r²SCAN+rVV10 run on strontium aluminate (P6₃22) finished: cell volume per atom = 13.8 Å³/atom; vs measured: SrAl2O4 (P21): volume = 13.71 Å³/atom (diffraction)
r²SCAN+rVV10 run on Cu₂AgPTe₄ (114) (I4̄2m) finished: surface energy per unit area = 0.50 J/m2
r²SCAN run on Sc₃TeSe (201̄) (P2₁/m) finished: electron work function = 3.01 eV
r²SCAN run on Na4Sn3S8 (C2/c), (110) surface finished: ionization energy = 5.39 eV
HSE06 run on Cd₂MgS₃ (Cmc2₁) finished: cell volume per atom = 24.5 Å³/atom
r²SCAN+rVV10 run on KCs₃ (213̄1) (P6₃/mmc) finished: electron work function = 2.02 eV
r²SCAN+rVV10 run on MoIn₂O₆ (P4₂/mnm) finished: crystallographic density Dx = 6.37 g/cm^3, formation energy with respect to competing phases = 45 meV per atom, cohesive energy per atom = 5.08 eV/atom
r²SCAN run on TiTaNi6 (P-6m2) finished: net spin moment = 0.00 μB/atom
r²SCAN run on SrNiIr (Imma) finished: bulk modulus K = 120 GPa
r²SCAN run on In₄Pt₄Y (P6₃/mmc) finished: cell volume per atom = 20.1 Å³/atom
r²SCAN run on titanium diselenide (Fd3̄m) finished: crystallographic density Dx = 5.04 g/cm^3, formation energy with respect to competing phases = 21 meV per atom, cohesive energy per atom = 4.52 eV/atom, density of states at the Fermi energy = 0.04 per eV per atom; vs measured: TiSe2 (P-3m1): cohesive energy = 4.49 eV per atom (heats of formation); TiSe2 (hexagonal, P-3m1): density = 5.26 g/cm³
DD-r²SCANH with spin-orbit coupling run on SnCd₂GeP₄ (I4̄) finished: calculated electronic band gap = 1.52 eV
r²SCAN run on PbFeCo₂ (Fm3̄m) finished: highest magnetic moment on any atom = 3.19 μ_B, magnetisation μ0M = 1.25 T, unsigned degree of spin polarisation at EF = 99 %, energy by which FM order is favored over the best competing order = 129 meV per magnetic atom
r²SCAN run on Ta₂ZrC₂ (R3̄m) finished: cell volume per atom = 13.5 Å³/atom
r²SCAN run on Co₂La₂Te (P6₃/mmc) finished: enthalpy of formation = -0.70 eV/atom
r²SCAN+rVV10 run on LiZn2GaS4 (I-42m) finished: G = 30 GPa, Young modulus = 78 GPa
r²SCAN run on In₉Co₄Sc₁₁ (110) (Cmmm) (remark: on (110), next to Sc) finished: dissociative chemisorption energy of H₂ with fragments on neighbouring sites at the r²SCAN level = -2.08 eV
r²SCAN run on Pt₄Pd (101) (I4/m) finished: surface energy per unit area = 1.99 J/m2
r²SCAN+rVV10 run on InTmRa₂Se₅ (Cmc2₁) finished: crystallographic density Dx = 6.75 g/cm^3, formation energy with respect to competing phases = -2 meV per atom
r²SCAN run on MgPbF₆ (R3̄) finished: crystallographic density Dx = 5.22 g/cm^3, formation energy with respect to competing phases = -34 meV per atom, cohesive energy per atom = 3.98 eV/atom
r²SCAN run on Sn₁₅HfS₃₂ (112̄0) (R3̄m) finished: surface energy per unit area = 0.43 J/m2
r²SCAN run on Li3Mg4Al2 (P-3m1) finished: bulk modulus K = 40 GPa
r²SCAN run on Ti24Ga8C16O (P3m1), no spin finished: crystallographic density Dx = 5.22 g/cm^3, cohesive energy per atom = 6.27 eV/atom, density of states at the Fermi energy = 0.29 per eV per atom
r²SCAN+U run on CrTbTeO₆ (P3̄1c) (remark: 4f moments left out) finished: net spin moment = 0.00 μB/atom